DFT results

LDA predicts that zircon-type BNbO4 has a lowest zone-center optical phonon frequency (negative if imaginary) of 113.0 cm^-1. vdW-DF-cx predicts that MgCu2-type CaAl2 (under 2 GPa pressure) has a density of electronic states g(E) within roughly 0.2 eV on either side of the Fermi level of 0.466 states/eV per atom. PBE predicts that an isolated sheet of SnSb2Se2Te2 (remark: doubtful) has an ionization potential of 4.5 eV. rigid-ion Morse (force field) predicts that ordered Mg0.2Zn0.8O (P6_3mc, hexagonal) (remark: without LO-TO splitting) has a highest phonon wavenumber at q = 0 (without LO–TO splitting) of 695 cm^-1. PBEsol predicts that double perovskite MgLa2TiO6 (-1.6% axial strain in the [100] direction) has a largest La–ligand distance in the first coordination shell of 2.761 Å and an average Poisson strain of 0.547 %. PBE gives CdHgCo4O8 (F-43m, cubic) a volume of 11 A^3/atom. HSE06@PBE predicts that a sheet of Sn2S3Se (+2% biaxial strain in its plane) (remark: doubtful) has an ionization potential of 6.9 eV. PBEsol gives ordered In0.4Ga0.6N (R3m, rhombohedral) (ε_biax = -1.2% in the (0001) plane) a strain along the (0001) plane normal of 0.631 %. When BaZr0.5Sn0.5O3 (alloy, Pm-3m) is measured, the band gap is 4.2 eV (UV-vis diffuse reflectance at room temperature). HSE06@PBE gives Ba2ZrSnO6 (P4/mmm) a computed band gap of 4.0 eV. PET-OMat-S (machine-learned potential) gives BaTeSe (Fmmm, orthorhombic) a volume of 36 A^3/atom. PBEsol gives Ga2PCl (P3m1, trigonal) (remark: doubtful: it includes the strain energy of another functional's geometry) a ΔE_f of -0.2 eV per atom. r2SCAN predicts that ordered Si0.5Sn0.5 (R-3m, rhombohedral) (remark: doubtful: it includes the strain energy of another functional's geometry) has a ΔE_f of 0.3 eV per atom.